Simulation summary

crystal & symmetry & functional & result & measured \\
\hline
intermetallic KRaBi & F$\bar{4}$3m, No. 216 & HSE06 & calculated lowest direct bandgap 1.43 eV & - \\
MgHg4Te5 & I-4m2 & HSE06 & calculated lowest direct bandgap 0.44 eV; D$_{calc}$ 6.94 g/cm³; decomposition energy ΔE$_d$ (compound minus competing phases) 3 meV atom⁻¹ & - \\
cubic caesium tin bromide & Pm$\bar{3}$m, No. 221 & HSEsol & calculated lowest direct bandgap 0.62 eV; calculated band gap including spin-orbit coupling 0.24 eV; D$_{calc}$ 4.24 g/cm³; decomposition energy ΔE$_d$ (compound minus competing phases) 6 meV atom⁻¹ & - \\
delafossite CuScO2 & R-3m & r²SCANh & calculated lowest direct bandgap 3.29 eV; D$_{calc}$ 4.60 g/cm³; decomposition energy ΔE$_d$ (compound minus competing phases) 0 meV atom⁻¹ & optical gap = 3.88 eV (3-layer polytype, powder, UV-vis absorption spectra) \\
Zr3O4S2 & I4/mmm & PBE & calculated lowest direct bandgap 1.60 eV & - \\
brucite (MDH) & - & HSE06 & calculated lowest direct bandgap 6.49 eV & - \\
lithium zinc hafnium oxide Li$_2$ZnHfO$_4$ & I$\bar{4}$, No. 82 & HSE06 & calculated lowest direct bandgap 5.59 eV; D$_{calc}$ 5.57 g/cm³; decomposition energy ΔE$_d$ (compound minus competing phases) 119 meV atom⁻¹ & - \\
Rb$_2$SnSb$_2$Se$_6$ & P$\bar{3}$, No. 147 & HSE06 & calculated lowest direct bandgap 1.67 eV & - \\
thallium silver tantalum telluride Tl$_2$AgTaTe$_4$ & I$\bar{4}$2m, No. 121 & HSE06 & calculated lowest direct bandgap 1.20 eV & - \\
GaSiSe & R$\bar{3}$m, No. 166 & HSE06 & calculated lowest direct bandgap 1.56 eV & - \\
Al$_2$BAs$_3$ & Cc, No. 9 & HSEsol & calculated lowest direct bandgap 1.90 eV; D$_{calc}$ 4.20 g/cm³ & - \\
sodium silver fluoride NaAgF$_4$ & C2/m, No. 12 & HSE06 & calculated lowest direct bandgap 3.75 eV & - \\
Pb(OH)$_4$ & Pc, No. 7 & HSE06 & calculated lowest direct bandgap 2.98 eV & - \\
cesium sodium lead oxide Cs$_3$NaPb$_7$O$_{16}$ & Cmcm, No. 63 & r²SCAN+rVV10 & calculated lowest direct bandgap 1.67 eV & - \\
cotunnite-type SrH2 & Pnma & PBE & calculated lowest direct bandgap 3.84 eV & - \\
lithium protactinium oxide LiPaO$_3$ & I4$_1$/amd, No. 141 & PBE & calculated lowest direct bandgap 2.64 eV & - \\
magnesium cadmium selenide MgCdSe$_2$ & R3m, No. 160 & HSE06 & calculated lowest direct bandgap 2.31 eV & - \\
NaCu2CrCl6 & R-3 & PBE & calculated lowest direct bandgap 0.98 eV & - \\
sodium aluminum hydroxycarbonate (NaAl(CO$_3$)(OH)$_2$) & Imma, No. 74 & HSE06 & calculated lowest direct bandgap 7.38 eV & - \\
Tl$_3$SeF & R3c, No. 161 & r2SCAN & calculated lowest direct bandgap 1.27 eV & - \\
Cs$_4$Zn$_2$TeS$_3$ & Pmc2$_1$, No. 26 & HSEsol & calculated lowest direct bandgap 3.24 eV; calculated band gap including spin-orbit coupling 3.13 eV; D$_{calc}$ 4.40 g/cm³; decomposition energy ΔE$_d$ (compound minus competing phases) 14 meV atom⁻¹ & - \\
potassium lanthanum iron oxide KLa$_2$FeO$_4$ & P$\bar{3}$m1, No. 164 & r²SCAN+U & calculated lowest direct bandgap 0.97 eV & - \\
calcium iron oxide Ca$_2$Fe$_3$O$_8$ & P$\bar{1}$, No. 2 & r²SCAN+U & calculated lowest direct bandgap 1.22 eV & - \\
potassium thorium oxide K$_2$ThO$_3$ & C2/c, No. 15 & r2SCAN & calculated lowest direct bandgap 4.36 eV & - \\
RbAuBr$_3$Cl & P2$_1$, No. 4 & HSE06 & calculated lowest direct bandgap 2.54 eV & - \\
lithium vanadyl arsenate (LiVO(AsO$_4$)) & Cmme, No. 67 & r²SCAN+U & calculated lowest direct bandgap 1.95 eV & - \\
potassium lead arsenide K$_5$Pb$_3$As$_3$ & Pnma, No. 62 & HSE06 & calculated lowest direct bandgap 1.25 eV & - \\
cesium bismuth gold fluoride Cs$_2$BiAuF$_6$ & Fm$\bar{3}$m, No. 225 & HSE06 & calculated lowest direct bandgap 3.57 eV & - \\
thallium platinum fluoride Tl$_2$PtF$_6$ & P$\bar{3}$m1, No. 164 & HSE06 & calculated lowest direct bandgap 4.38 eV; D$_{calc}$ 7.52 g/cm³; decomposition energy ΔE$_d$ (compound minus competing phases) -95 meV atom⁻¹ & - \\
SrCuSF & P4/nmm, No. 129 & HSE06 & calculated lowest direct bandgap 2.88 eV & band gap = 3.1 eV \\
AgCrS2 & Fd-3m & r²SCAN+rVV10 & calculated lowest direct bandgap 1.24 eV & - \\
Hf$_2$GeO$_6$ & P321, No. 150 & HSE06 & calculated lowest direct bandgap 5.52 eV; D$_{calc}$ 8.59 g/cm³ & - \\